DFT results

DFT-PBEsol run on AlB2-type ZrB2 finished: lowest zone-centre optic mode frequency (negative when imaginary) = 461.7 cm-1, phonon contribution to the basal-plane electrical resistivity at room temperature = 4.494 μΩ·cm, phonon-limited resistivity along the c axis at room temperature = 5.641 μΩ·cm, electron-phonon mass enhancement parameter λ = 0.115, mean free path of electrons at room temperature = 50.84 nm; vs experiment: resistivity = 9.2 μΩ cm (298 K), resistivity = 10 μΩ cm (AlB2-type hexagonal, ceramic, 300 K, four-probe ac resistivity)
DFT-PBEsol run on Ta2VNbC2 [P3m1] finished: average DOS within approximately ±0.2 eV of the Fermi level = 0.388 states/eV per atom, G_Hill = 122.7 GPa, VRH Young's modulus = 316.4 GPa, C11 = 469.6 GPa, C12 = 149.3 GPa, C13 = 137.2 GPa
DFT (LDA) run on antifluorite K2S (remark: doubtful) finished: orientationally averaged effective hole mass (harmonic average) = 2.743 m0
GW (G0W0 from PBE) run on Li3Bi [Fm-3m], on the lattice of Li3Sb finished: calculated Eg^dir = 2.183 eV
MACE-MPA-0 (machine-learned potential) run on hexagonal TaAs [P-62m] finished: cell volume per atom = 20.0 Å^3/atom
DFT-PBEsol run on α-Li2O, (001)-plane biaxial strain: +2% finished: cell volume per atom = 8.3 Å^3/atom; vs experiment: unstrained Li2O (Fm-3m): volume = 8.19 Å³/atom (diffraction)
WC run on cubic AlAs, (110)-plane biaxial strain: -2.4% finished: calculated energy band gap = 0.93 eV; vs experiment: unstrained AlAs (F-43m): band gap = 2.15 eV (300 K)
PET-OMAD-S (machine-learned potential) run on tetragonal SnGe4Pb [I-4m2] finished: cell volume per atom = 27.6 Å^3/atom
DFT-r2SCAN run on B2 ScAg [Pm-3m] finished: electrical resistivity at 300 K = 19.3 μΩ·cm
GW (G0W0 from PBE) run on w-BN [P63mc], at 4 GPa finished: calculated Eg^dir = 10.30 eV; vs experiment: BN (hexagonal (layered), P63/mmc): smallest direct gap = 6.42 eV (film, 300 K, photocurrent excitation spectroscopy)
r2SCANh run on zincblende GaSb finished: calculated energy band gap = 0.99 eV; vs experiment: band gap = 0.8 eV (80 K, optical absorption edge)
DFT (LDA) run on hexagonal ScAuGe [P6_3mc], +1% biaxial strain in (0001), no Poisson relaxation (remark: doubtful) finished: average DOS within approximately ±0.2 eV of the Fermi level = 0.187 states/eV per atom
DFT-PBEsol run on tetragonal TiSiC2 [P-4m2], (110)-plane biaxial strain: -0.8% finished: cell volume per atom = 11.6 Å^3/atom
DFT-PBEsol run on cubic ScPt2Sn [Fm-3m] finished: average DOS within approximately ±0.2 eV of the Fermi level = 0.512 states/eV per atom, average vF = 6.410 10⁵ m/s, C11 = 157.6 GPa, C12 = 165.3 GPa, C44 = 58.15 GPa
PBE+D3(BJ) run on trigonal CaCd2P2 [P-3m1] finished: cell volume per atom = 21.8 Å^3/atom; vs experiment: volume = 22.28 Å³/atom (diffraction)
DFT-PBEsol run on zinc-blende InSb [F-43m] finished: Poisson's ratio from the Hill-averaged bulk and shear moduli = 0.299, longitudinal wave speed cL in a polycrystal = 3.491 km s⁻¹, aggregate shear-wave velocity VS = 1.870 km s⁻¹, θD^el = 190.7 K; vs experiment: Poisson's ratio = 0.298 (isotropic average of measured elastic constants), longitudinal speed of sound = 3.66 km/s (298 K), transverse speed of sound = 1.91 km/s (293 K), Debye temperature = 202 K
PET-OMAD-S (machine-learned potential) run on rhombohedral NaScS2 [R-3m] finished: cell volume per atom = 19.7 Å^3/atom
revPBE+D3(BJ) run on spinel CdAl2O4 [Fd-3m] finished: calculated energy band gap = 2.92 eV
DFT-PBEsol run on tetragonal HfMoTi2N4 [P4mm] finished: bulk modulus = 299 GPa
r2SCAN+rVV10 run on calcite (CaCO3) finished: calculated Eg^dir = 5.788 eV
HSE06@PBE run on tetragonal MgCd2Te3 [I-4m2] finished: calculated Eg^dir = 1.970 eV
DFT-PBEsol run on hexagonal close-packed Lu, +2% strain applied along the [0001] axis finished: product of resistivity and electron mean free path in the ab plane = 13.35 10⁻¹⁶ Ω m², bulk resistivity × MFP, c direction = 5.934 10⁻¹⁶ Ω m², energy relative to the unstrained structure = 3.475 meV per atom, applied uniaxial stress (σ > 0 for tension) = 1.795 GPa
PET-OMAD-S (machine-learned potential) run on tetragonal In2AlSb3 [I-4m2] (remark: without LO-TO splitting) finished: ω_max(Γ) = 306 cm-1
vdW-DF-cx run on cubic Sc3PbSe4 [Pm-3m] finished: average DOS within approximately ±0.4 eV of the Fermi level = 0.621 states/eV per atom
DFT-PBE run on monoclinic ordered Mg0.5Zn0.5Se [Cm] finished: enthalpy of formation = -0.97 eV/atom
GLLB-SC run on vacancy-ordered double perovskite Cs2SnCl6 (remark: doubtful) finished: orientationally averaged effective hole mass (harmonic average) = 2.080 m0
PET-OMAD-S (machine-learned potential) run on trigonal ordered Mg0.5Cd0.5Se [P3m1] finished: cell volume per atom = 27.2 Å^3/atom
DFT-PBE run on B1 CaS, (001)-plane biaxial strain: +1.5% (remark: doubtful) finished: conduction-band effective mass = 0.44 m0
DFT (LDA) run on cubic Ti3NbN4 [Pm-3m] finished: average DOS within approximately ±0.2 eV of the Fermi level = 0.422 states/eV per atom
DFT-PBEsol run on half-Heusler TiRhSb [F-43m] (remark: without LO-TO splitting) finished: ω_max(Γ) = 234 cm-1
DFT-PBEsol run on rocksalt BaTe, -1.5% strain applied along the [110] axis finished: density = 5.274 g/cm3, mean nearest-neighbour distance = 3.464 Å, minimum first-shell coordination distance d_min of Ba = 3.464 Å, maximum distance from Ba to its first-shell neighbors = 3.477 Å, average transverse strain = 0.478 %; vs experiment: unstrained BaTe (Fm-3m): density = 5.13 g/cm³ (298 K)
PET-OMAD-S (machine-learned potential) run on CsCl-type OsAl finished: bulk modulus = 237 GPa